Calculated properties

Ta5VPd2 (P-4m2) / PBEsol+DMFT / calculated energy gap 0.00 eV
Au2Pb3 (#194) / GGA-PBEsol / volume 26.3 Å³ per atom
Au2CdGeS4 (#31), +0.8% equibiaxial strain in (100) / r²SCAN / electron band mass 0.47 m₀
Ca4GeTe2S3 (C2), -0.8% uniaxial strain along [100] / GLLB-SC / calculated minimum direct band gap 3.449 eV
ordered Cd0.75Hg0.25S (#38), -0.75% equibiaxial strain in (010) / DFT-LDA / electron band mass 0.10 m₀
Cr7Si (#200) / HSE (remark: without LO-TO splitting) / top zone-centre optical mode 413 cm^-1
Ti4GaSn (#187) / GGA-PBEsol / formation energy -0.41 eV atom⁻¹
Zr3NbTi2Ge4 (#38), -0.8% equibiaxial strain in (100) / GGA-PBEsol / DOS within ~0.2 eV of EF 0.845 states/eV per atom / E_strained − E_unstrained 1.835 meV per atom / mean biaxial stress (tension positive) -2.005 GPa
Kr (Fm-3m), at 2 GPa / MS0 / calculated minimum direct band gap 8.501 eV [measured: Kr (solid, Fm-3m) at ambient pressure: band gap 11.6 eV (single crystal)]
CoNi4Cu2 (#12) / HSE (remark: doubtful: the cell isn't fully relaxed) / formation energy -0.05 eV atom⁻¹
Ti4Ag3AuHg8 (#139) / GGA-PBEsol / magnetic moment 0.38 μB/atom
K2NaYCl6 (R-3), +3% biaxial strain in the (0001) plane, other dimensions held / r²SCAN / optical absorption threshold at 10 per micron 5.960 eV / reflectance at 589 nm 6.179 % / RI at 589 nm 1.662 / k (589 nm) 0.000 / RI at 193 nm 2.085 / k (193 nm) 0.953
TaSi3C2Ge2 (#115) / r²SCAN / volume 14.6 Å³ per atom
CaTiCl5 (C2/c) / HISS / calculated energy gap 4.17 eV
Ca6HfS8 (Fm-3m), +3% uniaxial strain along [111] / GGA-PBEsol / electron band mass 0.53 m₀
Ca2Pb4Se3S3 (P2/m) / GGA-PBEsol / lowest ω_opt(Γ) (< 0 if imaginary) 32.47 cm^-1
CsPbSb (#186) / GGA-PBEsol / formation energy -0.31 eV atom⁻¹
NaYSSe (R3m) / r²SCAN / formation energy -2.08 eV atom⁻¹
Ba6CdBiSb (#174) / SevenNet-0 (machine-learned potential) / arithmetic mean of the Voigt and Reuss shear moduli 7.44 GPa / polycrystalline Young's modulus (Hill) 19.85 GPa / single-crystal elastic constant C11 30.31 GPa / single-crystal elastic constant C12 17.86 GPa / single-crystal elastic constant C13 15.69 GPa / single-crystal elastic constant C33 23.05 GPa
Cr2B3 (Cmcm), +1% uniaxial strain along [010] / SevenNet-l3i5 (machine-learned potential) / E_strained − E_unstrained 0.839 meV per atom / σ (uniaxial, tension positive) 3.400 GPa
HfIr6Sn (#38) / PET-MAD-S 1.6 (machine-learned potential) / formation energy -0.42 eV atom⁻¹
C4H12Al2B12Cl12 (#14), at 1 GPa / HSE06+D3 / maximum distance from B to its first-shell neighbors 1.805 angstrom / relative volume variation -8.157 %
C7H3F2As (P21/m) / rVV10 / arithmetic mean of the Voigt and Reuss shear moduli 3.30 GPa / polycrystalline Young's modulus (Hill) 8.90 GPa / ν (Hill average) 0.349
MoCoGe (Pnma) / N12 / volume 13.1 Å³ per atom
ordered Ba0.5Sr0.5FeO3 (#123) / vdW-DF / DOS within ~0.2 eV of EF 0.221 states/eV per atom / largest single-site spin moment (m_max) 2.913 μ_B
Ti5Ru3 (#123) / HSE / formation energy -0.75 eV atom⁻¹
Nb2TiTa2C5 (#160), at 4 GPa / r²SCAN / volume 10.9 Å³ per atom
C10H20MgO12 (#2) / HLE17 (remark: doubtful) / direction-averaged hole mass mh (harmonic mean) 5.924 m₀
AlB2-type CrB2 (#191), [0001] axis strained by +1%, remaining dimensions unchanged / rVV10 / DOS within ~0.4 eV of EF 0.713 states/eV per atom / largest single-site spin moment (m_max) 1.408 μ_B / E_strained − E_unstrained 0.855 meV per atom / σ (uniaxial, tension positive) 3.565 GPa [measured: unstrained CrB2 (hexagonal C32 (AlB2-type), P6/mmm): ordered moment 0.5 μB (single crystal, for Cr, neutron scattering)]
Mo2WCo3AlGe2 (#6) / HSE / DOS within ~0.2 eV of EF 0.534 states/eV per atom
ordered Sr0.5Ca0.5Ti2O5 (#1) / HSE / calculated minimum direct band gap 4.763 eV
Na3PuO4 (Fmmm), +3.6% biaxial strain in the (001) plane / GGA-PBEsol / lattice parameter a 6.835 angstrom / b 9.945 angstrom / c-axis lattice parameter 12.93 angstrom / calculated density 5.700 g/cm^3 / average nearest-neighbor distance 2.211 angstrom / minimum first-shell distance around Na 2.381 angstrom [measured: Na3PuO4 (Fmmm): a = 6.651 Å (295 K, powder XRD, on the paper's own axes)]